Computed values

Compound  Space group  Case  Functional  Remark  Result  lab value
In4AlP2As3(100) surface  C2, no. 5  14.0 Å thick film  GGA-PBEsol  -  ionization energy 4.44 eV  -
Sr2HfSnO6  C2/m, no. 12  neutral oxygen vacancy (V(O)) (3-fold site), 30-atom supercell  r²SCAN  -  largest shift of a host atom 0.404 Å  -
TaNbTc2  -  thin (110)-oriented layer, ~9 Å thick, outermost Ta replaced by Hf  rev-vdW-DF2  -  work function 4.68 eV  -
Al2PAs(11-20) surface  R3m, no. 160  7.9 Å thick film  LDA  -  calculated smallest direct gap 1.512 eV  -
Ga3AsSb2(11-20) surface  P3m1, no. 156  6.4 Å thick film  GGA-PBEsol  -  electron affinity 4.47 eV  -
KSbSe2(001) surface  P2/c, no. 13  6.3 Å thick film  HSE06@PBE  -  calculated smallest direct gap 1.703 eV  -
In4Te2SeS  -  freestanding sheet  PBE+D3(BJ)  -  electron affinity 4.40 eV  -
calcium magnesium silicide (CaMgSi)  Pnma, no. 62  (001) facet, 16.5 Å thick film  HSE  doubtful: the step to a band edge, which was taken from another method's bands, may not hold here  calculated band gap 0.43 eV  bulk CaMgSi (Pnma): band gap 0.26 eV (photoemission)